Simulation summary

| Crystal | Symmetry | Case | observed | Functional | Remark | Energy of formation [eV/atom] |
|---|---|---|---|---|---|---|
| rhombohedral LaAlFe2O6 | #155 | - | - | PBEsol | - | -2.12 |
| rhombohedral ordered Ta0.5Nb0.5C | #166 | - | - | RPBE | doubtful: it includes the strain energy of another functional's geometry | -0.63 |
| tetragonal lithium hydroxide (LiOH) | #129 | freestanding sheet, 1 layer thick | - | LDA | - | -1.75 |
| rhombohedral Bi2AlRuO6 | #148 | - | - | r²SCAN | doubtful: it includes the strain energy of another functional's geometry | -1.69 |
| orthorhombic Al4PAs2Sb | #65 | - | - | PBE | doubtful: it includes the strain energy of another functional's geometry | -0.17 |
| HfTiO4 | P2/c | - | HfTiO4 (orthorhombic alpha-PbO2 type, disordered, Pbcn): formation enthalpy = -2034 kJ/mol, or -3.513 eV/atom (powder, 298 K, oxide-melt solution calorimetry with tabulated oxide enthalpies) | PBE | doubtful: it includes the strain energy of another functional's geometry | -3.22 |
| cubic PdTeSe | #198 | - | - | r²SCAN | - | -0.30 |
| rhombohedral yttrium monochloride (YCl) | #166 | - | - | LDA | doubtful: it includes the strain energy of another functional's geometry | -1.62 |
| rhombohedral GaAlO3 | #161 | - | - | SevenNet-l3i5+D3(BJ) (machine-learned potential) | - | -2.50 |
| orthorhombic MnCoPd2 | #47 | - | - | MACE-MPA-0 (machine-learned potential) | - | -0.07 |
| orthorhombic Cd2HgZnS4 | #38 | - | - | SevenNet-l3i5 (machine-learned potential) | - | -0.54 |
| WTi3C4 | R-3m | - | - | MACE-MPA-0 (machine-learned potential) | - | -0.68 |
| L12 AlFe3 | Pm-3m | - | AlFe3 (Fm-3m): formation enthalpy = -78 kJ/mol, or -0.202 eV/atom (assessed experimental data) | LDA | doubtful: it includes the strain energy of another functional's geometry | -0.18 |
| AlIn3As4 | P-43m | - | - | PBE | - | -0.29 |
| rhombohedral MgZnSiGeO6 | #146 | - | - | SevenNet-0 (machine-learned potential) | - | -2.15 |
| cubic Sr2OsH6 | #225 | - | - | MACE-MPA-0+D3(BJ) (machine-learned potential) | - | -0.67 |
| orthorhombic ordered Sn0.5Si0.5O2 | #18 | - | - | r²SCAN+rVV10 | doubtful: it includes the strain energy of another functional's geometry | -2.32 |
| monoclinic ordered Sn0.5Ge0.5Se2 | #14 | - | - | PBEsol | - | -0.15 |
| PbSnI4 | P2/m | sheet, 1 layer | - | PET-OMat-S+D3(BJ) (machine-learned potential) | - | -0.82 |
| rock-salt zirconium nitride | - | - | formation enthalpy = -87 kcal/mol, or -1.89 eV/atom (298 K) | PBE | - | -1.76 |
| Cs2Ni3P2I2 | Fmm2 | - | - | PBEsol | - | -0.52 |
| orthorhombic WCr2Si6 | #21 | - | - | PET-OMat-S (machine-learned potential) | - | -0.29 |
| orthorhombic Ti2PtNiSi2 | #31 | - | - | r²SCAN+rVV10 | doubtful: it includes the strain energy of another functional's geometry | -0.98 |
| M'-lutetium tantalate | #13 | - | - | SevenNet-l3i5 (machine-learned potential) | - | -3.29 |
| cubic Sr2ZnTeO6 | #225 | - | - | PBE | - | -1.80 |
| monoclinic Ti3Cr2N5 | #12 | - | - | PET-OMat-S (machine-learned potential) | - | -1.24 |
| tetragonal ordered Mg0.5Zn0.5O | #123 | - | - | LDA | - | -2.38 |
| chalcopyrite silver aluminum sulfide | #122 | - | - | r²SCAN | doubtful: it includes the strain energy of another functional's geometry | -0.92 |
| Ta4HfNbC6 | Cmmm | - | - | PET-OMat-S (machine-learned potential) | - | -0.69 |
| HfO2 | P42/nmc | - | HfO2 (monoclinic, P21/c): formation enthalpy = -1144.7 kJ/mol (298 K) | r²SCAN | doubtful: it includes the strain energy of another functional's geometry | -3.87 |
| orthorhombic nickel monosilicide | #62 | - | formation enthalpy = -85.3 kJ/mol (298 K) | PBEsol | - | -0.59 |
| cubic Mg3Ru2 | #213 | - | - | LDA | doubtful: it includes the strain energy of another functional's geometry | -0.09 |